PBE+D3(BJ) predicts that CuSe (space group Cmcm) (+2.25% uniaxial strain along [001]) has a density of states within about 0.4 eV of the Fermi level of 0.342 states/eV per atom. GGA-PBEsol predicts that V3WO8 (space group Cmmm) has a density of states within about 0.4 eV of the Fermi level of 0.499 states/eV per atom, a spin polarisation near the Fermi level of 51.58 % and a largest spin moment on one atom of 1.057 μB. GGA-PBE gives Ti4W3IrSi8 (space group Pm) (P = 8 GPa) a density of states within about 0.4 eV of the Fermi level of 0.599 states/eV per atom. GGA-PBEsol predicts that TaNb5N6 (space group P-6m2) (P = 20 GPa) has a density of states within about 0.4 eV of the Fermi level of 0.197 states/eV per atom. GGA-PBEsol gives YTiZr2 (space group P3m1) (-1.5% biaxial strain in the (0001) plane) a density of states within about 0.4 eV of the Fermi level of 1.300 states/eV per atom. GGA-PBE predicts that MgCr4Se8 (space group R3m) has a density of states within about 0.4 eV of the Fermi level of 0.419 states/eV per atom, a spin polarisation near the Fermi level of 73.70 % and a largest spin moment on one atom of 2.896 μB. GGA-PBE predicts that ordered Sn0.25Si1.25Ge0.5C (space group P3m1) (ε_biax = +1% in the (10-10) plane) has a density of states within about 0.4 eV of the Fermi level of 0.170 states/eV per atom, an energy relative to the unstrained cell of 2.551 meV/atom and a mean in-plane stress, positive in tension of 2.752 GPa. GGA-PBEsol gives WSnS4 (space group Imma) (-0.5% uniaxial strain along [010]) a density of states within about 0.4 eV of the Fermi level of 0.388 states/eV per atom, an energy relative to the unstrained cell of 0.039 meV/atom and a uniaxial stress, positive in tension of -0.171 GPa. GFN1-xTB (tight binding) gives ordered NbWS0.5Se3.5 (space group Pm) (ε_biax = -2% in the (001) plane) a density of states within about 0.4 eV of the Fermi level of 0.560 states/eV per atom and a mean in-plane stress, positive in tension of -2.994 GPa. DFT-LDA predicts that ordered W0.5Mo0.5B2 (space group R-3m) (ε_biax = +1.5% in the (10-10) plane) has a density of states within about 0.4 eV of the Fermi level of 0.294 states/eV per atom. revPBE predicts that RuCoIr2Si8 (space group P2/m) (on the lattice of RuCoNi2Si8) has a density of states within about 0.4 eV of the Fermi level of 0.354 states/eV per atom. DFT-LDA gives Mo2Pt4NiSi5 (space group Pm) (-1% [001] uniaxial strain) a density of states within about 0.4 eV of the Fermi level of 0.472 states/eV per atom. GGA-PBE gives Ti2VWSi8 (space group C222) (biaxially strained by -3% in the (001) plane, cell otherwise fixed) a density of states within about 0.4 eV of the Fermi level of 0.352 states/eV per atom, an energy relative to the unstrained cell of 36.88 meV/atom and a mean in-plane stress, positive in tension of -15.21 GPa. GGA-PBE gives HfTi4Se10 (space group P-3m1) a density of states within about 0.4 eV of the Fermi level of 0.292 states/eV per atom. GGA-PBEsol predicts that SnSi2 (space group C2/m) has a density of states within about 0.4 eV of the Fermi level of 0.152 states/eV per atom. GGA-PBEsol predicts that Co3Ni2Si10 (space group C2/m) (+2% [001] uniaxial strain) has a density of states within about 0.4 eV of the Fermi level of 0.221 states/eV per atom, an energy relative to the unstrained cell of 4.345 meV/atom and a uniaxial stress, positive in tension of 5.302 GPa. MS2 gives Ru11Mo (space group Pmm2) a density of states within about 0.4 eV of the Fermi level of 0.790 states/eV per atom. GGA-PBE gives Ti3Cr3Al2C4 (space group P-3m1) a density of states within about 0.4 eV of the Fermi level of 0.582 states/eV per atom, a spin polarisation near the Fermi level of 17.70 % and a largest spin moment on one atom of 0.504 μB. GGA-PBE predicts that ordered Hf0.5Zr0.5VSiGe (space group Pmm2) has a density of states within about 0.4 eV of the Fermi level of 0.784 states/eV per atom. r²SCAN predicts that Co2Pd3Si10 (space group I4/mmm) (biaxially strained by +1.6% in the (001) plane, cell otherwise fixed) has a density of states within about 0.4 eV of the Fermi level of 0.254 states/eV per atom, an energy relative to the unstrained cell of 7.214 meV/atom and a mean in-plane stress, positive in tension of 4.789 GPa. GFN1-xTB (tight binding) predicts that NbWMo2Se8 (space group P3m1) (ε_biax = -2% in the (0001) plane) has a density of states within about 0.4 eV of the Fermi level of 0.290 states/eV per atom, an energy relative to the unstrained cell of 7.542 meV/atom and a mean in-plane stress, positive in tension of -3.302 GPa. GGA-PBE predicts that YFe3 (space group R-3m) (-2.4% biaxial strain in the (0001) plane) has a density of states within about 0.4 eV of the Fermi level of 1.026 states/eV per atom, a spin polarisation near the Fermi level of -15.54 %, a largest spin moment on one atom of 2.180 μB, an energy relative to the unstrained cell of 11.24 meV/atom and a mean in-plane stress, positive in tension of -5.047 GPa. In experiments on unstrained YFe3 (R-3m), the ordered moment is 1.77 μB (polycrystal, for Fe, 2 K, mean over Fe sites). r2SCAN+rVV10 predicts that NiAu (space group P4/mmm) (spins ferromagnetic) (remark: doubtful) has a density of states within about 0.4 eV of the Fermi level of 0.987 states/eV per atom and a spin polarisation near the Fermi level of -64.35 %. GGA-PBEsol predicts that Nb2C (diniobium carbide) (space group Pnma) (-1.6% [010] uniaxial strain) has a density of states within about 0.4 eV of the Fermi level of 0.417 states/eV per atom, an energy relative to the unstrained cell of 4.488 meV/atom and a uniaxial stress, positive in tension of -6.463 GPa. GGA-PBEsol gives Au2Ag3In5Sn2 (space group Cm) a density of states within about 0.4 eV of the Fermi level of 0.364 states/eV per atom. GGA-PBE gives ordered Zr0.5Ti0.5N (space group C2/m) a density of states within about 0.4 eV of the Fermi level of 0.397 states/eV per atom. GGA-PBEsol gives ordered Hf0.25Ti0.75Si2 (space group C222) (biaxially strained by +2% in the (001) plane, cell otherwise fixed) a density of states within about 0.4 eV of the Fermi level of 0.361 states/eV per atom and a mean in-plane stress, positive in tension of 7.237 GPa. TPSS predicts that TiVO4 (space group P21/c) (ε_biax = -1% in the (001) plane) has a density of states within about 0.4 eV of the Fermi level of 0.339 states/eV per atom, a spin polarisation near the Fermi level of 97.10 % and a largest spin moment on one atom of 0.958 μB. WC gives Ba5Bi3 (space group P63/mcm) (-1% [1-100] uniaxial strain) (remark: doubtful) a density of states within about 0.4 eV of the Fermi level of 0.367 states/eV per atom. DFT-LDA gives BaMg14Ga (space group Amm2) (-1% biaxial strain in the (010) plane) a density of states within about 0.4 eV of the Fermi level of 0.473 states/eV per atom, an energy relative to the unstrained cell of 0.732 meV/atom and a mean in-plane stress, positive in tension of -0.595 GPa. r²SCAN gives PbSi5C3Ge3 (space group P3m1) a density of states within about 0.4 eV of the Fermi level of 0.251 states/eV per atom. GGA-PBEsol predicts that WAl4 (space group Cm) (+1% [001] uniaxial strain) (remark: doubtful) has a density of states within about 0.4 eV of the Fermi level of 0.283 states/eV per atom.